Al2B3Sb5 in C2, #5 by PBE+D3(BJ) → hole mass (harmonic mean over directions) 0.189 m_e
CuSScTe in Pmm2, #25, uniaxial [001] strain of -1% by PBEsol → volume 20.6 Å³ per atom
bronze-phase titanium dioxide, uniaxial [010] strain of -0.75% by PBEsol → lattice constant a 12.22 Å, lattice constant b 3.706 Å, lattice constant c 6.549 Å, density 3.743 g/cm³, mean distance to the nearest neighbour 1.849 Å, shortest distance from Ti to its first shell of neighbours 1.768 Å [expt.: TiO2 (C2/m): a = 12.179, b = 3.741, c = 6.525 Å (powder, diffraction, on the paper's own axes); unstrained TiO2 (TiO2(B), monoclinic, C2/m): density 3.73 g/cm³]
wurtzite indium arsenide in P63mc, #186 by revTPSS (remark: doubtful: it includes the strain energy of another functional's geometry) → formation energy -0.17 eV per atom [expt.: InAs (F-43m): formation enthalpy -60 kJ/mol (298 K, thermochemical tables)]
AlIn2N3 in P3m1, #156, +1% (0001) biaxial strain by PBE → volume 14.3 Å³ per atom
ordered Sn0.5Ge0.5O2 in Cmmm, #65, at 7.5 gigapascals by HSE06@PBE → calculated smallest direct gap 3.214 eV
W3MoO12 in P4 by PBEsol → lowest optical phonon at the zone centre (negative if imaginary) -203.2 cm⁻¹
S5Se2Sn4Te in Cm, #8 by PET-MAD-S 1.6 (machine-learned potential) → volume 25.7 Å³ per atom